First-principles data

Compound; Symmetry; System; Method; V/N [Å³/atom]; lab value
CuAsTe2; R-3m; -; PBEsol; 22; -
ordered Hg0.6Zn0.2Cd0.2Se0.2Te0.8; Cm; (010) plane strained biaxially by +0.8%; PBE; 34; -
TaAs; I41md; -; r2SCAN; 17; -
rutile HfO2; P42/mnm; -; SevenNet-l3i5 (machine-learned potential); 13; HfO2 (P21/c): volume = 11.53 Å³/atom (diffraction)
LiCoSc2; Fm-3m; -; SevenNet-0 (machine-learned potential); 17; -
ordered W0.5Mo0.5Ge0.5Si1.5; P4mm; -; PET-MAD-S 1.6 (machine-learned potential); 14; -
NiPtAg2Cu4; P4/mmm; +2.4% biaxial strain in the (001) plane; PET-OMAD-S (machine-learned potential); 13; -
ordered Al0.5InGa0.5O3; R3; (0001) plane strained biaxially by -4.5%; PBEsol; 11; -
LaSbN2I2; Pmm2; external pressure of 4 GPa; vdW-DF; 27; -
AgIn; C2/m; (001) plane strained biaxially by -3.6%; PBEsol; 19; -
CoNiSi4; P4/mmm; -; SevenNet-0 (machine-learned potential); 13; -
orthorhombic ZnSb; Pbca; at 2 GPa; LDA; 22; ZnSb (Pbca) at ambient pressure: volume = 24.41 Å³/atom (diffraction)